formula  space group  system  experiment  theory  remark  result
Ti6Ga2N  P-3m1  (20-21) facet  -  r2SCAN  -  surface energy σ 1.85 J/m2
ScPt2Si  Cmcm  -  -  r2SCAN  -  modulus of rigidity (G) 78 GPa; elastic modulus (E) 206 GPa
FeAl5  I4/mcm  -  -  r2SCAN, for the best-conducting or the mean polarisation  above a zero of ε1 at 0.54 eV that is too damped to count  ħω_p of the lowest plasmon (most conductive polarisation or polarisation average) 16.85 eV
La12Ni6Zn  Im-3  -  -  r2SCAN  -  cell volume per atom 27.6 Å³/atom
rutile titanium(IV) oxide  -  -  electronic permittivity = 6.34 (average over crystal directions)  r2SCAN  -  electronic contribution to the dielectric constant from r2SCAN 6.99
Cu2ZnSiTe2S2  C2  -  -  r2SCAN  -  e-ph coupling parameter for 0.1 doped holes per atom using the r²SCAN functional 0.26; logarithmic average phonon frequency ω_log at 0.1 holes per atom in r2SCAN 13.3 meV; superconducting critical temperature Tc at a hole doping of 0.1 per atom (anisotropic theory, r2SCAN) 0.0 K; r2SCAN Tc for p-type doping of 0.1 holes per atom 0.0 K
BiMg2O4  Fd-3m  -  -  r2SCAN  -  highest magnetic moment on any atom 0.17 μ_B; saturation magnetic polarisation Js 0.00 T; ferromagnetic stabilization energy relative to the lowest competing magnetic order -7 meV per magnetic atom
Mn2CrSbO6  P21/c  -  -  r2SCAN  -  bulk modulus B 195 GPa
Tl2CdSnTe4  I-42m  -  -  HSEsol  -  enthalpy of formation -0.36 eV/atom
Sr2Ca2As2O  I4/mmm  -  -  Boltzmann equation in r2SCAN  -  wave-like tunneling fraction of the lattice thermal conductivity at 300 K from the Boltzmann transport equation with r2SCAN 3.35 %; ratio of largest to smallest principal lattice thermal conductivity at 300 K from the phonon Boltzmann equation at the r²SCAN level 1.41; minimum principal component of κph(300 K) from the BTE at the r²SCAN level 3.04 W/m·K; average phonon linewidth-to-frequency ratio at 300 K from the Boltzmann transport equation with r2SCAN 1.65 %; r2SCAN direction-averaged lattice thermal conductivity κL at 300 K 3.87 W/m·K
MgMnTiO4  Imma  (1 1 0) facet  -  r2SCAN  -  surface energy σ 0.93 J/m2
SmAg3Te3  R-3  -  -  r2SCAN+rVV10  4f moments left out  magnetic moment 0.00 μ_B/atom